According to HSE06@PBE, CdSnO2 in P4mm has a computed band gap of 1.2 eV.

In experiments on Ti5Si3 (P63/mcm), the band gap is 0 eV (metallic, no gap). At the GGA-PBE level, pentatitanium trisilicide in I4/mcm shows a computed band gap of 0.0 eV.

In the lab, ZrTiO4 (alloy, Pbcn) shows a band gap of 3.65 eV (diffuse reflectance at room temperature). At the HSE06 hybrid DFT level, zirconium titanate in P2/c shows a computed band gap of 4.4 eV.

According to GLLB-SC, InGaAl2P4 in P-42m (-3.6% uniaxial strain along [001]) has a computed band gap of 2.5 eV.

In the lab, unstrained AgHgAsS3 (Cc) shows a band gap of 1.9 eV (powder). According to GGA-PBE, laffittite (AgHgAsS3) ((001) in-plane biaxial strain of -0.5%) has a computed band gap of 1.2 eV.

At the HSE06 hybrid DFT level, Al2PAs in P-4m2 (+3% shear strain between [001] and [110]) shows a computed band gap of 2.1 eV.

Experiment gives unstrained La3In (Pm-3m) a band gap of 0 eV (a metal, no gap). According to GGA-PBE, L12 La3In in Pm-3m ((110) in-plane biaxial strain of +1%) has a computed band gap of 0.0 eV.

At the HSEsol level, an ultrathin sheet of La2SSe2 shows a computed band gap of 3.0 eV.

Measurements on unstrained In2O3 (corundum (α), R-3c) find an optical gap of 3.7 eV. According to HSE06@PBE, corundum-type indium oxide ((0001) in-plane biaxial strain of -1.6%) has a computed band gap of 2.7 eV.

At the PBE0@PBE level, an ultrathin sheet of bismuth chloride shows a computed band gap of 5.1 eV.

At the DFT-LDA level, CdZnO2 in P4/nmm shows a computed band gap of 0.0 eV.

At the r2SCANh level, Ba2TiSnO6 in Pmm2 shows a computed band gap of 3.2 eV.

At the PBE0@PBE level, Sn2GeSiO8 in Cmmm (-3% uniaxial strain along [010]) shows a computed band gap of 4.2 eV.

According to GW (G0W0 from PBE), ScAlN2 in P3m1 (external pressure of 9 GPa) has a computed band gap of 4.3 eV.

In experiments on unstrained BN (phase not stated), the band gap is 6.0 eV (indirect). According to GW (G0W0 from PBE), wurtzite boron nitride (+1% axial strain in the [0001] direction) has a computed band gap of 6.7 eV.

Experiment gives CdTe (F-43m) a band gap of 1.45 eV (bulk). According to HSEsol, 4H-cadmium telluride has a computed band gap of 1.5 eV.

According to GGA-PBEsol, Sc3InN4 in C2/m (C2/m order with 42% unlike pairs) has a computed band gap of 0.9 eV.

According to rev-vdW-DF2, BeZrCTe in R3m has a computed band gap of 0.0 eV.

According to RPBE, PbGe2Si2 in R3m (external pressure of 1 GPa) has a computed band gap of 0.0 eV.

According to HSEsol, GaAl4PAs4 in R3m ((0001) in-plane biaxial strain of -2%) has a computed band gap of 1.7 eV.

According to GGA-PBE, Nb3AsP2 in Cm ((001) in-plane biaxial strain of +0.75%) has a computed band gap of 0.0 eV.

According to HSE06 hybrid DFT, PbSn4Se5 in I4/mmm has a computed band gap of 0.2 eV.

According to HSE06@PBE, W2MoO9 in Cmmm ((001) in-plane biaxial strain of -1.5%) has a computed band gap of 1.9 eV.

According to HSE03, NaLiB2O4 in C2 has a computed band gap of 8.3 eV.